DFT-r2SCAN gives Sc<sub>2</sub>GeN (space group R-3m) a mean Bader basin volume (Sc) of 10.2 Å³, a mean Bader basin volume (Ge) of 26.1 Å³ and a mean Bader basin volume (N) of 14.7 Å³.

DFT-r2SCAN predicts that OsDyBa<sub>2</sub>O<sub>6</sub> (space group Fm-3m) has a net moment without 4f moments of 0.00 μB per formula unit.

r2SCAN+rVV10 shifted to the HSE06 gap gives C<sub>4</sub>H<sub>12</sub>Cl<sub>3</sub>CuN<sub>2</sub> (space group C2/c) an onset of direct absorption at 1 per μm of 4.87 eV, a calculated onset above band gap of 0.15 eV, an onset of direct absorption at 10 per μm of 6.58 eV, a direct absorption at 589 nm of 0.00 per μm and an efficiency of an ideal solar cell 0.5 μm thick by direct absorption of 0.0 %.

r2SCAN with spin–orbit coupling gives Sr4Y3F17 (space group P1) a valence spin splitting of 0.00 meV and a conduction spin splitting of 0.00 meV.

r2SCAN shifted to the HSE06 gap predicts that La2CuPtO6 (space group P21/c) has a refractive index at 589 nm (nearly perpendicular to the ab plane) of 2.72, a refractive index at 589 nm (at 7° from a) of 2.83 and a refractive index at 589 nm (along b) of 2.91.

DFT-r2SCAN gives ordered CaGa<sub>0.75</sub>Al<sub>0.25</sub> (space group Pmm2) an interband ε2 (0.5 eV) of 11, an interband ε2 (0.75 eV) of 13, an interband ε2 (1 eV) of 16, an interband ε2 (1.25 eV) of 22, an interband ε2 (1.5 eV) of 25 and an interband ε2 (2 eV) of 14.

DFT-r2SCAN predicts that La6Mg5Al (space group Cmmm) has a states at the Fermi level of 0.98 per eV per atom.

r2SCAN+rVV10 predicts that C<sub>13</sub>H<sub>10</sub>BrNO<sub>2</sub> (space group P-1) has a mean Bader basin volume (C) of 10.0 Å³, a mean Bader basin volume (H) of 5.6 Å³, a mean Bader basin volume (O) of 15.7 Å³, a mean Bader basin volume (N) of 15.0 Å³ and a mean Bader basin volume (Br) of 38.1 Å³.

DFT-r2SCAN gives ZrF<sub>4</sub> (zirconium fluoride) (space group P-1) a volume of 12.4 Å³/atom. Experiment gives ZrF4 (P42/m) a volume of 12.04 Å³/atom (293 K, diffraction).

DFT-r2SCAN gives Ga<sub>6</sub>InAg<sub>2</sub> (space group C2/m) a resistivity times mean free path along worst axis of 14.3 ×10⁻¹⁶ Ω m².

DFT-r2SCAN predicts that MgScY<sub>2</sub> (space group P4/mmm) has a unscreened plasma energy of free electrons of 2.37 eV, a least unscreened plasma energy over polarisations of 2.13 eV, a lowest plasmon of 11.91 eV, a sunlight absorbed by an opaque piece of 44 %, a daylight through a 10 nm film of 30 % and a width of hyperbolic range of 0.00 eV.

DFT-r2SCAN gives AlNi<sub>9</sub>Ta<sub>2</sub> (space group P4/mmm) an interband ε2 (3 eV) of 23 and an interband ε2 (5 eV) of 7.8.

r2SCAN+rVV10 predicts that Ba<sub>6</sub>S<sub>5</sub>F (space group C2/m) has an interband ε2 (3 eV) of 0.05 and an interband ε2 (5 eV) of 3.0.

r2SCAN+rVV10 gives La<sub>4</sub>P<sub>2</sub>Te (space group R-3m) a states at the Fermi level per eV per atom of its element (La 5d) of 0.65, a states at the Fermi level per eV per atom of its element (La 4f) of 0.066, a states at the Fermi level per eV per atom of its element (P 3p) of 0.051, a states at the Fermi level per eV per atom of its element (Te 5s) of 0.001 and a states at the Fermi level per eV per atom of its element (Te 5p) of 0.060.

DFT-r2SCAN predicts that Co<sub>2</sub>CaGe<sub>2</sub> (space group P4/nmm) has an energy of formation of -0.30 eV/atom.

r2SCAN+rVV10 gives C12H14N2O4S (space group Pc) a volume of 9.4 Å³/atom.

r2SCAN+rVV10 predicts that C<sub>7</sub>H<sub>13</sub>ClN<sub>2</sub>O (space group P-1) has a gap slope with pressure of -129 meV/GPa, a calculated gap slope with log volume of 1.60 eV, a calculated least direct gap slope with log volume of 0.69 eV and a hydrostatic bulk modulus of 12.4 GPa.

DFT-r2SCAN gives ZnPd<sub>2</sub>Hf (space group I4/mmm) a colour CIELAB (L*) of 77, a colour CIELAB (a*) of 0.00, a colour CIELAB (b*) of 2 and a colour CIELAB (C*) of 2.

DFT-r2SCAN predicts that CaIrGa3Al (space group Pmma) has an energy of formation of -0.57 eV/atom.

DFT-r2SCAN gives Tb2Re3Si5 (space group P4/mnc) (remark: metallic, and in good metals electrons carry most of the heat) a bulk over shear modulus of 1.81, a longitudinal sound speed of 5.46 km/s, a transverse sound speed of 3.08 km/s, a mean sound speed of 3.43 km/s, a Debye temperature of 400 K and a minimum lattice thermal conductivity of 0.99 W/(m K).

DFT-r2SCAN gives Au<sub>4</sub>ZrSc (space group P4/mmm) an electrons per atom (filled shells, Sc 3d) of 1.9, a band centre from the Fermi level (filled shells, Sc 3d) of -2.74 eV, an electrons per atom (filled shells, Zr 4d) of 3.1, a band centre from the Fermi level (filled shells, Zr 4d) of -3.06 eV, an electrons per atom (filled shells, Au 5d) of 9.6 and a band centre from the Fermi level (filled shells, Au 5d) of -5.20 eV.

DFT-r2SCAN gives Ca2AgAu3Sn4 (space group P-4m2) a states at the Fermi level of 0.35 per eV per atom.

r2SCAN+rVV10 predicts that FrRbTl2Cl8 (space group I-4, no. 82) has a mean Bader basin volume (Fr) of 41.0 Å³, a mean Bader basin volume (Rb) of 28.1 Å³, a mean Bader basin volume (Tl) of 20.9 Å³ and a mean Bader basin volume (Cl) of 34.7 Å³.

DFT-r2SCAN predicts that ordered ScMg<sub>0.5</sub>Zn<sub>1.5</sub> (space group P-3m1) has a volume of 17.9 Å³/atom.

r2SCAN+rVV10 predicts that C12H15Cl2NO2S (space group Cc) has a volume of 10.2 Å³/atom.

DFT-r2SCAN predicts that Pt<sub>5</sub>RhSc<sub>2</sub> (space group Pbam) has a colour CIELAB (L*) of 80, a colour CIELAB (a*) of -3, a colour CIELAB (b*) of -3 and a colour CIELAB (C*) of 5.

DFT-r2SCAN gives Pt<sub>5</sub>Ni<sub>2</sub>Mo (space group Pbam) a states at Fermi level with spin-orbit coupling of 0.92 per eV per atom.

r2SCAN+rVV10 gives SnGaSr<sub>2</sub>N (space group P2<sub>1</sub>/m) a reflectance (450 nm) of 42 %, a reflectance (550 nm) of 39 %, a reflectance (633 nm) of 36 % and a reflectance (650 nm) of 36 %.

DFT-r2SCAN gives recoil-free γ-ray resonance absorption by iridium-193 in Zn<sub>8</sub>Ir (space group I4/mmm) an isomer shift against Ir metal (Ir) of -0.91 mm/s.

DFT-r2SCAN gives GaZn<sub>3</sub>Ti<sub>12</sub> (space group P4/mmm) a largest spin moment within a sphere of 0.61 μB and a best other order less best altermagnet of -11 meV per magnetic atom.

DFT-r2SCAN gives TaCe<sub>2</sub>S<sub>6</sub> (space group P2<sub>1</sub>/c) a plasma frequency of 0.44 eV, a rms Fermi velocity of 0.51 ×10⁵ m/s, a resistivity times mean free path of 144 ×10⁻¹⁶ Ω m², a lowest plasma frequency of 0.30 eV, a highest plasma frequency of 0.60 eV and a resistivity times mean free path along best axis of 83.3 ×10⁻¹⁶ Ω m².

DFT-r2SCAN predicts that ZnAu<sub>4</sub>Y<sub>2</sub>Ca (space group R-3m) has a reflectance (450 nm) of 51 %, a reflectance (550 nm) of 55 %, a reflectance (633 nm) of 61 % and a reflectance (650 nm) of 63 %.